Simulation summary

ordered InSe0.5S0.5 [#8], +2% uniaxial strain along [010] by HSE06+D3(BJ) -> computed bandgap 1.78 eV
Rb2K2Sr3CaAs4 [Fmm2] by r2SCAN -> V/N 37.9 Å^3/atom
MgAg4P2 [P42/mnm] by rVV10 (remark: doubtful: it includes the strain energy of another functional's geometry) -> formation energy from the elements 0.03 eV per atom
In2CoNiSb2 [R3m], +1% biaxial strain in the (10-10) plane, other dimensions held by r2SCAN (remark: without LO-TO splitting) -> maximum zone-center phonon frequency (no LO-TO splitting) 186 cm⁻¹
Cu2ZnSnS4 [P-42m] by PBEsol -> average DOS within approximately ±0.4 eV of the Fermi level 0.151 states/eV per atom
BaMgZrSe4 [#125], +1.6% biaxial strain in the (001) plane by PET-OMat-S (machine-learned potential) -> V/N 34.1 Å^3/atom
CoPt3 [#139] by EAM (force field) -> lowest zone-centre optic mode frequency (negative when imaginary) 105.1 cm⁻¹
CSi5 [#36] by GFN1-xTB (tight binding) -> V/N 19.4 Å^3/atom
TaAu2 [#139] by r2SCAN (remark: without LO-TO splitting) -> maximum zone-center phonon frequency (no LO-TO splitting) 147 cm⁻¹
HgO2 [#205], at 15 GPa by r2SCAN (remark: doubtful: the gap is so narrow that the bands may be crossed or inverted) -> computed lowest direct band-gap energy E_dir 0.075 eV
BN [#216], -1.2% uniaxial strain along [001] by PBEsol -> V/N 5.8 Å^3/atom; vs experiment: unstrained BN (F-43m): volume = 5.91 Å³/atom (diffraction)
CsRbSb2STe3 [#1] by PBEsol -> formation energy from the elements -0.53 eV per atom
In6AlAs6P [R3m] by PET-MAD-S 1.6 (machine-learned potential) (remark: without LO-TO splitting) -> maximum zone-center phonon frequency (no LO-TO splitting) 421 cm⁻¹
RbTaSI2Cl2 [#5] by LDA (remark: doubtful) -> average electron effective mass 1.47 m_0
Li2MgCl2Br2 [#65] by LDA (remark: doubtful) -> direction-averaged hole mass m_h (harmonic mean) 0.862 m_0
PtB [#129] by PBEsol+SOC -> average DOS within approximately ±0.2 eV of the Fermi level 0.417 states/eV per atom